Formula  Space group  Case  Functional  Remark  Result  experiment
wurtzite zinc sulfide  P6_3mc, no. 186  (11-20) facet, t_film = 3.8 Å  LDA  -  electron affinity 3.59 eV  ZnS (phase not stated): electron affinity = 3.9 eV (300 K)
Sb  -  (0001) film, about 15 Å thick, with As for the outermost Sb  LDA  -  density of states within about 0.2 eV of the Fermi level 0.155 states/eV per atom  -
tetragonal SrCu2O2  I4_1/amd, no. 141  -  r2SCAN  -  lattice constant a 5.458 Å; lattice constant c 9.842 Å  a = 5.48, c = 9.82 Å
AgNiCuAl  P4mm  (110) surface, 4.1 Å film  PBE  doubtful: it includes the strain energy of another functional's geometry  surface energy 1.41 J/m2  -